formula  space group  system  observed  theory  remark  result
Ag2CeY3  P4/mmm  -  -  r2SCAN meta-GGA  -  calculated E_g 0.00 eV
BeCdS4Zn2  P3m1  shear strain of +4.5% between the [1-100] and [0001] directions  -  r2SCAN meta-GGA  -  lowest zone-center optical phonon frequency (negative if imaginary) 42.93 1/cm; average high-frequency dielectric constant 5.337; orientationally averaged refractive index in the long-wavelength limit 2.310
SrGa4S7  C2/c  -  -  HSE06 hybrid DFT  -  calculated E_g^dir 2.910 eV
Ca2Zn3S4Te  R3m  -  -  AM05  -  calculated E_g^dir 0.407 eV
NbS4Sn  P2/m  -  -  optPBE-vdW  -  density of states within about 0.4 eV of the Fermi energy 0.364 states/eV per atom
C3CdMg2N6  C2/m  -  -  DFT-LDA  -  volume per atom 11.2 Å3/atom
S3SeSnTi  Pm  -  -  rVV10  -  formation energy -0.83 eV atom⁻¹
MoRh  P4/mmm  -  -  r2SCAN meta-GGA  without LO-TO splitting  top zone-centre optical mode 191 1/cm
Cd3S2Te2Zn  Fmm2  -  -  PET-OMAD-S (machine-learned potential)  -  lowest zone-center optical phonon frequency (negative if imaginary) 44.80 1/cm
ordered ZrAl0.5In0.5  Pmmm  -  -  GGA-PBEsol  -  volume per atom 20.0 Å3/atom
α-O3W  P4/nmm  shear strain of +1.5% between the [001] and [110] directions  unstrained O3W (P21/c): smallest direct gap 3.5 eV (direct optical gap, photoelectrochemical)  GW (G0W0 from PBE)  -  calculated E_g^dir 1.586 eV
Cl2Mg3Te2  I213  -  -  PBEsol+D3  -  arithmetic mean of the Voigt and Reuss shear moduli 10.93 GPa; polycrystalline Young's modulus (Hill) 30.04 GPa; elastic stiffness constant C11 48.49 GPa; elastic stiffness constant C12 35.51 GPa; elastic stiffness constant C44 15.50 GPa
BiInS  C2/m  -  -  rVV10  -  maximum phonon frequency at Γ (simulation cell) 246.4 1/cm
AsLa2Se  P4/mmm  -  -  r2SCAN meta-GGA  -  room-temperature resistivity 20.9 μΩ-cm
NO2SrTa  I4cm  -  -  PET-OMAD-S (machine-learned potential)  -  volume per atom 13.0 Å3/atom
Hf2RhZn  P4/mmm  -  -  PET-OMAD-S (machine-learned potential)  -  elastic stiffness constant C44 47.04 GPa; VRH Poisson's ratio 0.399; polycrystalline longitudinal elastic wave velocity v_l 3.739 km s⁻¹; polycrystalline shear wave velocity 1.535 km s⁻¹; Debye temperature from elastic constants 200.3 K
TaNi5  F-43m  -2.4% uniaxial strain along [111]  -  MVS  -  density of states within about 0.2 eV of the Fermi energy 0.745 states/eV per atom
Al6Mg2Zn  C2/m  -  -  PET-MAD-S 1.6 (machine-learned potential)  -  arithmetic mean of the Voigt and Reuss shear moduli 11.23 GPa; polycrystalline Young's modulus (Hill) 31.84 GPa; VRH Poisson's ratio 0.418; polycrystalline longitudinal elastic wave velocity v_l 5.311 km s⁻¹; polycrystalline shear wave velocity 1.997 km s⁻¹; Debye temperature from elastic constants 257.1 K
SrRu2S4O2  C2  -1% biaxial strain in the (001) plane  -  HSE06 hybrid DFT  -  density of states within about 0.2 eV of the Fermi energy 0.151 states/eV per atom
AlTi4W3  Pmmm  -  -  GGA-PBEsol  -  Debye temperature from elastic constants 328.9 K
ordered In0.8Al0.2P  I-4  -  -  r2SCAN meta-GGA  -  lowest zone-center optical phonon frequency (negative if imaginary) 79.70 1/cm; lattice thermal conductivity at 300 K, averaged over x, y and z 35.25 W m⁻¹ K⁻¹; in-plane (⊥ c) lattice thermal conductivity at 300 K 35.44 W m⁻¹ K⁻¹; c-axis lattice thermal conductivity at 300 K 34.87 W m⁻¹ K⁻¹; average lattice thermal conductivity of the isotopically pure crystal at 300 K 35.41 W m⁻¹ K⁻¹
CuAu-ordered CuInS2  P-4m2  -  CuInS2 (I-42d): volume 21.20 Å³/atom (diffraction)  r2SCAN meta-GGA  -  volume per atom 21.2 Å3/atom
CoScZnZr  P4mm  shear strain of +1.5% between the [001] and [100] directions  -  HSE06 hybrid DFT  -  density of states within about 0.2 eV of the Fermi energy 0.445 states/eV per atom; spin polarization around the Fermi energy -8.91 %; maximum local spin moment 1.787 μ_B; strain-induced change in total energy 1.014 meV/atom; shear stress component 1.198 GPa
NSnTi2  R-3m  -  -  GGA-PBEsol  -  volume per atom 14.3 Å3/atom